Calculated properties

HfTi2SnS8 (P3m1), under 3 GPa pressure by B3PW91 → computed electronic band gap 1.34 eV
Mn14FeGa (Amm2) by r2SCAN (remark: doubtful) → formation enthalpy 0.00 eV per atom
Ir3AlB (R-3m) by MACE-MPA-0 (machine-learned potential) → lowest optical phonon frequency at Γ (imaginary shown as negative) 26.32 1/cm
Ti2SiGe (C2/m), (100) biaxial strain, ε = -0.5% by PET-OMat-S (machine-learned potential) → cell volume per atom 15.4 A^3/atom
C3H20Cl2N2O5Pt (P-1), at 0.5 GPa by rVV10 → lowest optical phonon frequency at Γ (imaginary shown as negative) -143.2 1/cm
NbMoInC (P-3m1) by r2SCAN → cell volume per atom 15.2 A^3/atom
Ba2LaSbO6 (R-3), (0001) biaxial strain, ε = -1% by PBEsol → ΔE vs. the undeformed cell 2.180 meV per atom, average in-plane stress (σ_xx + σ_yy)/2 (tensile > 0) -2.036 GPa
β-CuCNS (R3m), under uniaxial strain of +1.6% in the [11-20] direction by GLLB-SC (remark: doubtful) → average electron effective mass 0.53 m0
Au3Cu2 (R-3m) by SevenNet-l3i5 (machine-learned potential) (remark: without LO-TO splitting) → highest phonon wavenumber at q = 0 (without LO–TO splitting) 203 1/cm
CO2 (R-3m), at 1.5 GPa by HSE06+D3 → computed electronic band gap 8.49 eV
CH6BF4N3 (R3m), at 4 GPa by GAM → average electron effective mass 2.17 m0
rock-salt RbF (Fm-3m), +2% uniaxial strain along [001] by PBEsol → cell volume per atom 22.3 A^3/atom; vs observed: unstrained RbF (Fm-3m): volume = 22.43 Å³/atom (diffraction)